First-principles data

DFT-r2SCAN predicts that tetragonal Cu1 Na1 O8 Re2 in I$\bar{4}$, No. 82 (remark: doubtful) has an electron effective mass m* of 4.67 m_e.
DFT-PBEsol gives rhombohedral F3 Li1 V1 in R$\bar{3}$, No. 148 (biaxially strained by +1% in the (0001) plane) (remark: doubtful) a harmonic average of the effective mass of holes over crystal directions of 6.243 m_e.
mBJ gives monoclinic ordered Sn$_{0.5}$Si$_{0.5}$O$_2$ in C2, No. 5 a harmonic average of the effective mass of holes over crystal directions of 2.857 m_e.
DFT-PBE gives rhombohedral Al1 Cl3 in R$\bar{3}$c, No. 167 an elastic modulus C$_{33}$ of 98.50 GPa and an elastic modulus C$_{44}$ of 37.88 GPa.
SevenNet-l3i5 (machine-learned potential) gives Sn2SeO3 in R-3m an elastic modulus C$_{44}$ of 38.08 GPa, a Hill-averaged Poisson ratio of 0.282, a longitudinal acoustic velocity (polycrystalline average) of 4.418 km/s, a polycrystalline transverse sound velocity of 2.435 km/s and a Debye temperature derived from elastic moduli of 311.1 K.
Experiment gives InP (P63mc) a band gap of 1.42 eV (nanostructure, 300 K, photoluminescence). PBE+D3(BJ) gives WZ InP a theoretical band gap of 0.67 eV.
DFT-PBEsol predicts that rutile SnO2 in P42/mnm (-3% uniaxial strain along [001], other dimensions held) has an energy relative to the unstrained structure of 15.29 meV atom⁻¹ and a uniaxial normal stress (compression negative) of -13.28 GPa.
DFT-PBEsol gives monoclinic Al1 Ga1 In1 Sb3 in Cm, No. 8 (remark: doubtful: the gap is so narrow that the bands may be inverted) a harmonic average of the effective mass of holes over crystal directions of 0.051 m_e.
PET-OMat-S (machine-learned potential) gives cubic Ru1 Te2 in Pa$\bar{3}$, No. 205 (biaxially strained by +2% in the (001) plane) an energy relative to the unstrained structure of 13.99 meV atom⁻¹ and a mean in-plane normal stress in the tension-positive convention of 4.784 GPa.
DFT-PBEsol gives CaBe2As2 in P-3m1 (+2% uniaxial strain along [0001]) a wavenumber of the lowest-lying optical phonon at the Brillouin zone centre (negative if imaginary) of 82.08 1/cm.
DFT-PBEsol gives α-Cs$_3$Sb$_2$Cl$_9$ in P321, No. 150 (at a pressure of 8 GPa) a relative volume change of -23.18 %.
PBE+D3(BJ) predicts that Cd2SeTe in R3m (+1% biaxial strain in the (0001) plane) has a theoretical direct band gap of 0.200 eV.